Within MS1, CaAt₂ (calcium astatide) in P3̄m1 ((0001) biaxial strain, ε∥ = +3%, ε⊥ = 0) is found to have a reciprocal of the direction-averaged inverse hole effective mass of 0.729 m0.
Mg3Ni2PdGa3 in P-6 (+2% uniaxial strain along [11-20]) was studied in DFT (r2SCAN) (remark: doubtful), where its E_strained − E_unstrained equals 2.186 meV per atom.
AlBaGeH in P3m1 (uniaxial strain ε = +1.5% along [0001]) was studied in GW (G₀W₀@PBE) (remark: doubtful: the step to a band edge, which was taken from another method's bands, may not hold here), where its theoretical electronic band gap equals 1.1 eV.
Al₈Cu₂Ni₂W₃Ru in Fmmm was studied in BEEF-vdW, where its formation energy equals -0.2 eV atom⁻¹.
Within DFT (r2SCAN), SiO₂ (silicon dioxide) in Fd3̄m is found to have an a-axis length of 7.403 angstrom, a mass per unit volume of 1.968 g/cm^3, an average nearest-neighbor distance of 1.603 angstrom and a minimum Si–neighbor distance d_min of 1.603 angstrom. Measurements on it find a = 7.13 Å (high-cristobalite) and a density of 2.21 g/cm³ (β-cristobalite).
Within DFT (PBEsol), L10 PtCo is found to have a V/N of 13 Å³ per atom. As measured, it has a volume of 13.34 Å³/atom (diffraction).
Within DFT (r2SCAN), PbInScI₆ in P312 is found to have a B0 of 14 GPa.
ZrGeO₄ (zirconium orthogermanate) in R3̄m (same cell size and shape as ZrHfO₄) was studied in PBE0@PBE, where its theoretical lowest direct bandgap equals 3.840 eV.
Within DFT (r2SCAN), Al₃Ga₃In₂As₈ in P3m1 ((101̄0) biaxial strain, ε∥ = -2.4%, ε⊥ = 0) is found to have a mean in-plane normal stress in the tension-positive convention of -4.554 GPa.
Within DFT (LDA), PbCo₂La₂Ge₃Si₂ in Ima2 (remark: doubtful: it includes the strain energy of another functional's geometry) is found to have an energy difference ΔE with respect to the C2 ordered configuration of -4.489 meV per atom.
orthorhombic AgCNS in Pnnm (uniaxial strain ε = +2% along [001]) was studied in evGW0@r²SCAN, where its theoretical lowest direct bandgap equals 4.004 eV.
FeLuSr₂O₆ in Fm3̄m was studied in DFT (PBEsol), where its V/N equals 13 Å³ per atom.
Mg₄KSb₃ in R3̄m was studied in DFT (PBEsol), where its formation energy equals -0.4 eV atom⁻¹.
Within rVV10, Fe₄MnV₅ in P4/mmm is found to have a formation energy of -0.2 eV atom⁻¹.
MgIrRhAl in F-43m was studied in PET-OMat-S (machine-learned potential), where its B0 equals 170 GPa.
ZnMg₂Se₂Te in Cmc2₁ was studied in LAK (remark: doubtful: it includes the strain energy of another functional's geometry), where its formation energy equals -1.1 eV atom⁻¹.
Within PET-OMat-S (machine-learned potential), CoRu₇Mo₂ in P3m1 is found to have a B0 of 261 GPa.
Within PET-OMat-S (machine-learned potential), CuSnSrSe₃ in P2₁/m is found to have a V/N of 26 Å³ per atom.
Within DFT (r2SCAN), RaLi₂GeSe₄ in I4̄2m (uniaxial strain ε = -0.8% along [100]) is found to have a theoretical electronic band gap of 1.9 eV.
Pb₂Se₃ in R3̄c ((0001) biaxial strain, ε∥ = +1%, ε⊥ = 0) was studied in TM, where its DOS within ~0.2 eV of EF equals 0.881 states/eV per atom.
Within DFT (PBEsol), PtCo₂Mo in I4/mmm (at 5 gigapascals) is found to have an a-axis length of 4.222 angstrom, a lattice parameter c of 5.581 angstrom, a mass per unit volume of 13.65 g/cm^3 and an average nearest-neighbor distance of 2.531 angstrom.
Ru3Si2B2 in Cmmm was studied in PET-MAD-S 1.6 (machine-learned potential) (remark: without LO-TO splitting), where its ω_max(Γ) equals 1055 cm^-1.
Within PET-OMat-S (machine-learned potential), Ir₇Ti in Fm3̄m is found to have a formation energy of -0.4 eV atom⁻¹.
Within DFT (r2SCAN), Sc₃In₂BN₆ in Pm (remark: doubtful) is found to have an electron effective mass m* of 0.53 m0.
Within MACE-MPA-0 (machine-learned potential), MgCoC4N4Se4 in I-4 is found to have a GH of 4.38 GPa, a Hill Young's modulus EH of 11.27 GPa, a C11 of 22.21 GPa, a C12 of 4.70 GPa, a C13 of 7.20 GPa and a C33 of 7.54 GPa.
Ga₅FeZr₆ in Immm was studied in DFT (PBEsol), where its V/N equals 18 Å³ per atom.
Within SevenNet-0 (machine-learned potential), AlNaSSe in R3m is found to have a lowest q = 0 optical phonon frequency ν_opt (minus sign if imaginary) of 117.5 cm^-1.
Within DFT (r2SCAN), Sn₂Cu₃Co₃ in Pm (remark: doubtful: the cell isn't fully relaxed) is found to have a V/N of 13 Å³ per atom.
GaNi₄Mn₄Nb₄Si₃ in P4̄3m was studied in hybrid DFT (HSE06) (remark: doubtful), where its V/N equals 14 Å³ per atom.
Within DFT (PBEsol), FeGaV₆ in Pm3̄ is found to have a formation energy of -0.2 eV atom⁻¹.
GaBr2I in C2/m was studied in HSE06+D3, where its theoretical electronic band gap equals 2.9 eV.
Within MACE-MPA-0 (machine-learned potential), Co₆IrRu in Pmm2 (remark: without LO-TO splitting) is found to have an ω_max(Γ) of 245 cm^-1.